First-principles data

At the PBEsol level, w-InN shows a relative energy E_rel (reference: R3m structure) of -6.62 meV per atom.

At the AM05 level, Ba₂LaTaO₆ (space group R3̄) (+1.5% uniaxial strain along [1-100], other dimensions held) (remark: doubtful) shows an average electron effective mass of 0.78 m_0.

According to HSE06, Ga₃B₂As₄Sb (space group Cm) has a calculated minimum vertical band gap of 1.338 eV.

At the WC level, Co (space group Fm-3m) shows an average DOS within approximately ±0.2 eV of the Fermi level of 1.138 states/eV per atom, a ⟨vF⟩ of 3.761 10⁵ m/s, a spin polarisation in the vicinity of the Fermi level of -72.44 % and a highest spin moment of any atom of 1.635 μB. Measurements on Co (cubic close-packed (fcc), nanocrystalline, Fm-3m) find an ordered moment of 1.8 μB (film, 21.6 nm, for Co, 300 K, SQUID magnetometry).

At the r2SCAN-L level, Sc₂Pd₂Pb (space group P4/mbm) (-1.5% biaxial strain in the (110) plane) (remark: doubtful) shows an average DOS within approximately ±0.2 eV of the Fermi level of 0.460 states/eV per atom.

At the MACE-MPA-0 (machine-learned potential) level, Sc2CoIn8 (space group P4/mmm) shows a polycrystalline shear modulus in the Voigt-Reuss-Hill approximation of 28.30 GPa, a Young's modulus (Voigt–Reuss–Hill average) of 74.13 GPa, an elastic stiffness c11 of 103.5 GPa, an elastic stiffness c12 of 46.53 GPa, an elastic stiffness c13 of 47.44 GPa and an elastic stiffness c33 of 95.52 GPa.

According to PET-OMAD-S (machine-learned potential), LaMgGa₄ (space group P6/mmm) has a cell volume per atom of 19.8 Å³ per atom.

At the MACE-MPA-0 (machine-learned potential) level, Ni₃S (space group C2/m) shows a polycrystalline shear modulus in the Voigt-Reuss-Hill approximation of 46.34 GPa, a Young's modulus (Voigt–Reuss–Hill average) of 124.8 GPa, a Poisson's ratio νH in the Hill approximation of 0.346, a polycrystalline P-wave velocity of 5.234 km/s, a vt (polycrystal) of 2.538 km/s and a θD from elastic constants of 370.8 K.

At the HSE06 level, 3R-YCuO₂ shows an average electron effective mass of 0.67 m_0.

At the r2SCAN level, WPd₃Cu₂ (space group P4/mmm) (+2% biaxial strain in the (001) plane, other dimensions held) shows an average DOS within approximately ±0.2 eV of the Fermi level of 0.542 states/eV per atom and an average in-plane stress (tensile positive) of 7.744 GPa.

At the PBEsol level, Ta₂MoPd₉ (space group P4/mmm) (+2.4% biaxial strain in the (001) plane) shows an a-axis length of 4.010 Å, a c-axis length of 11.40 Å, a theoretical density of 12.83 g/cm^3, an average distance from each atom to its closest neighbor of 2.724 Å, a distance from palladium to the closest atom in its first coordination shell of 2.688 Å and a largest Pd–ligand distance in the first coordination shell of 2.836 Å.

At the r2SCAN+D3(BJ)-ATM level, C₈H₆F₃NO (space group P1̄) shows a cell volume per atom of 9.8 Å³ per atom. Measurements on it find a volume of 10.30 Å³/atom (150 K, diffraction).

At the r2SCAN level, SnMn₂F₆ (space group P3̄1m) shows an average electron effective mass of 0.63 m_0.

At the PBEsol+DMFT level, Nb₂MoS₂Se₄ (space group P3m1) shows a calculated energy band gap of 0.00 eV.

According to TM, α-GeSe (space group Pnma) (+1.5% uniaxial strain along [010]) (remark: doubtful) has a hole effective mass (harmonic mean over directions) of 0.409 m_0.

At the PBEsol level, HgCd₃Zn₄Te₈ (space group R3m) shows a cell volume per atom of 31.1 Å³ per atom.

At the vdW-DF-C09 level, SbB₃P₃As (space group Cm) (on the lattice of AlB3P3As) shows an average DOS within approximately ±0.2 eV of the Fermi level of 0.173 states/eV per atom.

According to G0W0+BSE, B1 ZnO has a refractive index at 589 nm including excitonic effects of 2.161. When ZnO (wurtzite, P63mc) is measured, the refractive index is 2 (300 K).

At the r2SCAN level, LuHfIn (space group P4/nmm) shows a theoretical density of 10.36 g/cm^3, an average distance from each atom to its closest neighbor of 3.070 Å, an a-axis length of 4.339 Å, a c-axis length of 7.976 Å and a ⟨dNN⟩ (Lu site, 9-fold coordination) of 3.264 Å.

At the r2SCAN level, MnNi₂Bi₃S₆ (space group C2/m) shows a net magnetization of 0.51 Bohr magnetons per atom.

At the rev-vdW-DF2 level, VMo₃SSe₇ (space group Pm) shows an average DOS within approximately ±0.4 eV of the Fermi level of 0.333 states/eV per atom.

At the HSE12s level, K₃NbO₂SeS (space group Cmm2) shows a calculated energy band gap of 3.90 eV.

According to LDA, Ba₂WAuO₆ (space group C2/m) (remark: doubtful: it includes the strain energy of another functional's geometry) has a formation enthalpy of -2.57 eV per atom.

At the BEEF-vdW level, Pt₄Ag₂InGa (space group P4/mmm) shows an average DOS within approximately ±0.4 eV of the Fermi level of 0.298 states/eV per atom.